DFT results

According to DFT (r2SCAN), EuGe2-type SrGe2 has a volume of 25.3 Å³ per atom. In experiments on it, the volume is 25.11 Å³/atom (diffraction).
According to DFT (LDA), ordered PtGe0.5Si0.5 (Cm) has a formation energy of -0.62 eV per atom.
At the DFT-PBEsol level, ordered Hf0.5Ti0.5Si2 (F222) shows a density of states within about 0.4 eV of the Fermi level of 0.340 states/eV per atom.
According to HSEsol, a (001) film of ScN (around 9 Å in thickness) has an electron affinity of 3.11 eV.
According to r2SCAN+D3(BJ), a H(i)⁰ center in AgCu3O2 (R-3m) (24-atom supercell, referenced to the pure elements) has a formation energy of 0.97 eV.
According to DFT-PBE, Sc2AlN3 (Immm) has a lattice constant a of 3.082 Å, a lattice constant b of 4.459 Å, a lattice constant c of 9.227 Å, a density of 4.162 g/cm³, a mean distance to the nearest neighbour of 2.140 Å and a mean distance from Sc to its 6 nearest neighbours of 2.220 Å.
At the DFT (r2SCAN) level, Ag5CuSn6 (R-3) shows a density of 8.108 g/cm³, a mean distance to the nearest neighbour of 2.737 Å, a lattice constant a of 7.500 Å, a lattice constant c of 16.59 Å and a mean distance from Ag to its 8 nearest neighbours of 2.857 Å.
At the DFT-PBE level, zincblende Si0.5Ge0.5(110) surface (9.9 Å layer with hydrogen surface passivation) shows a distance between the film's outermost nuclei other than H of 7.868 Å and a shortest distance between two atoms other than H of 2.410 Å.
According to SevenNet-0 (machine-learned potential), the (110) surface of CuAlTe2 (I-42d) (4.3 Å film) has a surface energy of 0.24 J/m².
According to DFT-PBEsol, ZnSnTe3(11-20) surface (R3m) (8.4 Å slab) has an ionization energy of 4.55 eV.
According to DFT-PBE, SrPbTi2O6 (P4mm) has a volume of 12.9 Å³ per atom.
According to r2SCAN+SOC, ThRhAl(10-10) surface (P-62m) (6.1 Å slab) has a computed band gap of 0.00 eV.
According to PBE+D3(BJ), a sheet of ordered MoTe0.5S1.5 (Cm) (1 ML) (remark: doubtful) has an ionization energy of 5.03 eV.
At the DFT-PBE level, a neutral P interstitial in Li4BaP2 (I41/amd) (28-atom cell, from the pure elements) (remark: doubtful: it includes the strain energy of another functional's geometry) shows a formation energy of 0.66 eV.
According to DFT-PBE, Fe3PtPd4Ni4 (Pm) has a formation energy of -0.08 eV per atom.
According to DFT (r2SCAN), HfLiGa(11-20) surface (P-6m2) (11.0 Å slab) has a computed band gap of 0.00 eV.
According to HSE06@PBE, LiBiO3(11-20) surface (R-3c) (10.8 Å slab) has a computed smallest direct gap of 1.246 eV. In experiments on bulk LiBiO3 (Pccn), the optical gap is 1.63 eV (diffuse reflectance).
At the DFT-PBEsol level, a Pd(Ni) center (next to 4 Co, 4 Fe and 4 Ni) in MnFeCo3Ni3 (P4mm) (16.7% Pd doping) shows a density of states within about 0.4 eV of the Fermi level of 1.235 states/eV per atom, a spin polarisation near the Fermi level of -6.34 %, a net spin moment of the cell of 22.19 μB and a largest spin moment on one atom of 2.751 μB.
At the optB86b-vdW level, rocksalt HfN (Fm-3m) shows a density of states within about 0.4 eV of the Fermi level of 0.302 states/eV per atom.
According to DFT-PBEsol, the (11-20) surface of WC-type NbN (P-6m2) (8.9 Å film) has a work function of 4.14 eV. In the lab, NbN (phase not stated) shows a work function of 3.92 eV.
At the DFT-PBE level, InAl2N3 (P21) shows a lattice constant a of 3.256 Å, a lattice constant b of 5.274 Å and a lattice constant c of 8.723 Å.
According to DFT-PBEsol, a sheet of Bi3SbTe4Se2 has a mean distance to the nearest neighbour of 2.926 Å, a height between the outermost atoms of 7.592 Å, a lattice constant a of 4.244 Å, a lattice constant b of 7.344 Å, a mean distance from Te to its 3 nearest neighbours of 3.102 Å and a mean distance from Se to its 3 nearest neighbours of 2.847 Å.
According to rSCAN, Mo2CuAl5 (P4/mmm) has a density of states within about 0.4 eV of the Fermi level of 0.125 states/eV per atom.
At the PBE+D3(BJ) level, a sheet of ordered W0.5Mo0.5SeTe (Pmn2_1) (N = 2 layers) (remark: doubtful) shows a work function of 4.18 eV.